Calculations on Hf₂ZrTiO₈ in Cmmm, #65 ((010) biaxial strain, ε = -2.4%) with GGA-PBEsol yield a static relative permittivity of 52.0.
Experimentally, AlN (F-43m) has a static permittivity of 8.07 (film, from the ellipsometric dielectric function). With RPBE+D4, we obtain for cubic AlN in F4̄3m, #216 a static relative permittivity of 8.3.
With GGA-PBE, we obtain for ScGaAl₂O₆ in R3, #146 a static relative permittivity of 15.1.
When AlP (F-43m) is measured, the static permittivity is 9.8 (300 K). With GGA-PBE, we obtain for zinc-blende AlP in F-43m a static relative permittivity of 10.4.
In the lab, unstrained ZnSe (F-43m) shows a static permittivity of 9.2 (300 K). Calculations on zinc-blende ZnSe in F-43m (-1% biaxial strain in the (001) plane) with GGA-PBE (remark: doubtful) yield a static relative permittivity of 10.7.
Calculations on InScAl₂N₄ in P3m1, #156 with r²SCAN yield a static relative permittivity of 10.5.
Calculations on alpha-LiAlO₂ ([0001] axis strained by -1.5%, remaining dimensions unchanged) with RPBE yield a static relative permittivity of 12.7.
In the lab, unstrained Li3VO4 (Pmn21) shows a static permittivity of 6.65 (powder, microwave dielectric measurement). Calculations on beta-Li₃VO₄ (-0.8% uniaxial deformation along [010]) with GGA-PBE yield a static relative permittivity of 6.9.
Calculations on HfTiCl8 in P2 (+3% uniaxial strain along [001]) with PBE+D3(BJ) yield a static relative permittivity of 6.2.
As measured, unstrained GaN (hexagonal, P63mc) has a static permittivity of 9 (298 K). With GGA-PBE, we obtain for wurtzite GaN in P63mc (-0.75% biaxial strain in the (0001) plane) a static relative permittivity of 10.7.
Calculations on ScAlN₂ in C2/m, #12 ((010) biaxial strain, ε = -1.6%) with GGA-PBEsol yield a static relative permittivity of 35.1.
When CeO2 (Fm-3m) is measured, the static permittivity is 21.2. Calculations on CeO₂ in P4₂/mnm, #136 with GGA-PBEsol yield a static relative permittivity of 25.2.